formula  space group  system  theory  remark  result  expt.
rock salt HgO  -  -  rev-vdW-DF2  -  mass per unit volume 12.28 g cm⁻³; mean nearest-neighbour distance 2.447 Å; lattice constant a 4.893 Å; closest interatomic contact involving mercury 2.447 Å  HgO (montroydite, Pnma): density = 11.1 g/cm³
FePd4Si2  R-3m  -  PET-OMat-S (machine-learned potential)  -  elastic stiffness coefficient c44 31.75 GPa; Poisson's ratio from the Hill-averaged bulk and shear moduli 0.436; aggregate compressional wave velocity VP 4.531 km s⁻¹; aggregate shear-wave velocity VS 1.528 km s⁻¹; elastic Debye temperature θD 211.6 K  -
Fe2Pt5Ni3  C2/m  -1% strain applied along the [010] axis  MACE-MPA-0 (machine-learned potential)  -  V/N 13.7 Å³ per atom  -
Ta3Pd2PtIn3  P-62m  -  HISS  -  electronic DOS in a window of about ±0.2 eV centered on the Fermi energy 0.221 states/eV per atom  -
HfSe2  R-3m  -  sX-LDA  -  calculated band-gap energy 0.64 eV  HfSe2 (P-3m1): band gap = 1.13 eV (n-type)
LiVSe2  R3m  -0.75% biaxial strain parallel to (0001)  HSE06  -  calculated band-gap energy 0.95 eV  -
ReSnTeS2Se  Cm  -3% biaxial strain in the (010) plane  r2SCAN  -  lattice constant a 12.11 Å; b lattice parameter 7.135 Å; cell parameter along the c axis 8.861 Å; mass per unit volume 6.752 g cm⁻³; mean nearest-neighbour distance 2.468 Å; distance from sulfur to the closest atom in its first coordination shell 2.331 Å  -
Sc3Ni2Ag  P4/mmm  -2.4% biaxial strain parallel to (100)  r2SCAN  -  electronic DOS in a window of about ±0.2 eV centered on the Fermi energy 0.667 states/eV per atom; ⟨σ∥⟩ (tension positive) -3.595 GPa  -
rhombohedral BaBiO3  -  -1% strain applied along the [0001] axis  CHGNet 0.3.0 (machine-learned potential)  -  V/N 17.1 Å³ per atom  unstrained BaBiO3 (R-3): volume = 16.52 Å³/atom (diffraction)
Ba4PBiSe  I4mm  -  HSE06  -  electron band mass 0.14 m_e  -
Ru7Ni3  P-6m2  -  PET-OMat-S (machine-learned potential)  -  elastic stiffness coefficient c44 106.7 GPa; Poisson's ratio from the Hill-averaged bulk and shear moduli 0.289; aggregate compressional wave velocity VP 6.156 km s⁻¹; aggregate shear-wave velocity VS 3.353 km s⁻¹; elastic Debye temperature θD 473.1 K  -
NaZr2Cl6  P-31m  -  r2SCAN  -  V/N 24.8 Å³ per atom  -
Mo3Co3Ag2  Pmm2  -  SevenNet-l3i5 (machine-learned potential)  -  V/N 14.5 Å³ per atom  -
Ti2TaMoC3  P-1  +1% biaxial strain parallel to (010)  rMS-RPBEl  -  electronic DOS in a window of about ±0.4 eV centered on the Fermi energy 0.423 states/eV per atom  -
CrVMoN3  P3m1  -  SOGGA11  doubtful  electronic DOS in a window of about ±0.2 eV centered on the Fermi energy 0.640 states/eV per atom; electron spin polarization in an energy window around EF -6.25 %; maximum spin magnetic moment on a single atom 2.093 μB  -
Hf6RuRh  I4/mmm  -  r2SCAN+SOC  -  V/N 19.5 Å³ per atom  -
Au3In  I4/mmm  -  PBEsol  -  calculated band-gap energy 0.00 eV  -
Cs4Mg2SnSi  Amm2  -  HSE06  -  calculated band-gap energy 0.67 eV  -
Pu3Cd  P4mm  -  PBEsol  -  bulk modulus 81 GPa  -
MnCo4Fe4  I4/mmm  -  MEAM (force field)  -  bulk modulus 184 GPa  -
MnS  P63/mmc  -  HSE06  not the ground state  calculated band-gap energy 0.00 eV  -
PdCuIn  P-6m2  -  PET-OMat-S (machine-learned potential)  -  wavenumber of the lowest-lying optical phonon at the Brillouin zone centre (negative if imaginary) -44.43 cm-1  -
Li3AsSe4  P-43m  -  r2SCAN  -  mass per unit volume 3.586 g cm⁻³; mean nearest-neighbour distance 2.416 Å; lattice constant a 5.755 Å; ⟨d⟩ from the Li site to its 4 NNs 2.548 Å  -
Ga7AlAs2Sb6  Pm  +2.4% biaxial strain in (001), no Poisson relaxation  r2SCAN  -  mean nearest-neighbour distance 2.606 Å; distance from antimony to the closest atom in its first coordination shell 2.648 Å; first-shell Sb bond distance (max.) 2.727 Å  -